According to r2SCAN+D4, BiSb3SeTe5 in R3m (+3% uniaxial strain along [1-100], other dimensions held) (remark: doubtful: the gap is so narrow that the bands may be crossed or inverted) has a calculated direct band gap of 0.137 eV.
According to HSE06@PBE, NaSbCl2I2 in P3m1, trigonal (pressure: 3 GPa) has a calculated direct band gap of 2.387 eV.
At the HSE06@PBE level, hexagonal ZnS (+1.5% (10-10) biaxial strain) shows a calculated direct band gap of 3.260 eV. Experimentally, unstrained ZnS (2H, P63mc) has a band gap of 3.91 eV (2 K, gap at Gamma).
According to SCAN, BaPbSi2O6 in Amm2, orthorhombic has a calculated direct band gap of 3.782 eV.
At the r2SCAN+rVV10 level, Sn2GeSiO8 in Pm, monoclinic (+1% (001) biaxial strain) shows a calculated direct band gap of 1.678 eV.
At the GW (G0W0@PBE) level, ordered Ge0.5Si0.5O2 in Cmmm, orthorhombic (-2% (001) biaxial strain) shows a calculated direct band gap of 5.732 eV.
According to HSE03, SnGe4Si7 in Cm, monoclinic has a calculated direct band gap of 0.424 eV.
At the HSE06@PBE level, In3Ga2AlN6 in Cm, monoclinic shows a calculated direct band gap of 1.537 eV.
According to r2SCAN+D3(BJ), AlB4N3As2 in Cm, monoclinic has a calculated direct band gap of 1.660 eV.
At the PBE0+D3(BJ)-ATM level, GeSe2O6 in P2_1/c, monoclinic (lattice fixed to that of TiSe2O6) shows a calculated direct band gap of 5.064 eV. In the lab, unstrained GeSe2O6 (P21/c) shows a band gap of 5.27 eV (powder, optical diffuse reflectance).
At the GW (G0W0@PBE) level, r-BN in R3m, rhombohedral shows a calculated direct band gap of 6.409 eV. In the lab, BN (hexagonal (layered), P63/mmc) shows a smallest direct gap of 6.42 eV (film, 300 K, photocurrent excitation spectroscopy).
According to DFT-PBE, AlBN2 in P3m1, trigonal has a calculated direct band gap of 4.740 eV.
According to DFT (LDA), Fe2Si3 in P-4c2, tetragonal (+2.25% (001) biaxial strain) (remark: doubtful: the gap is so narrow that the bands may be crossed or inverted) has a calculated direct band gap of 0.134 eV.
At the PBE+D4 level, ordered Mg0.25Zn0.75O in P-43m, cubic (-3% uniaxial deformation along [001]) shows a calculated direct band gap of 1.184 eV. When Mg0.25Zn0.75O (alloy, wurtzite, P63mc) is measured, the band gap is 3.8 eV (film, 300 K, optical absorption).
At the DFT-PBE level, GaAl3B2P6 in Cm (-4.5% biaxial strain in the (100) plane) shows a calculated direct band gap of 0.435 eV.
At the DFT-PBE level, BiSbO4 in Cmmm, orthorhombic (pressure: 4 GPa) shows a calculated direct band gap of 1.872 eV.
According to HSE06@PBE, ordered Ga0.25Al0.75N in Pm, monoclinic (+0.75% (001) biaxial strain) has a calculated direct band gap of 4.824 eV. Measurements on Ga0.25Al0.75N (alloy, P63mc) find a band gap of 5.2 eV (film, doped, 295 K, photoluminescence).
At the DFT-PBEsol level, Pb2ZrTiO6 in Pmm2 shows a calculated direct band gap of 2.329 eV.
According to GW (G0W0@PBE), CsBr in Fm-3m, cubic (lattice fixed to that of CsCl) has a calculated direct band gap of 6.978 eV. In the lab, unstrained CsBr (CsCl type, Pm-3m) shows a band gap of 7.3 eV (mostly low-temperature values).
At the DFT-HSE06 level, LiBiTeO6 in Imma (+1.5% biaxial strain in the (001) plane) shows a calculated direct band gap of 1.486 eV.
According to DFT-HSE06, a sheet of Sc2BiSbSe4Te2 (-2% equibiaxial in-plane strain) has a calculated direct band gap of 1.825 eV.
According to DFT-PBE, a sheet of Sc2Se2Te (-0.75% equibiaxial in-plane strain) has a calculated direct band gap of 1.071 eV.
According to DFT (LDA), GeSi11 in Cm, monoclinic (-0.8% (001) biaxial strain) has a calculated direct band gap of 0.631 eV.
According to PBE+D3(BJ), Sb2SSeI2 in P21/m (-1.6% uniaxial strain along [001]) has a calculated direct band gap of 1.355 eV.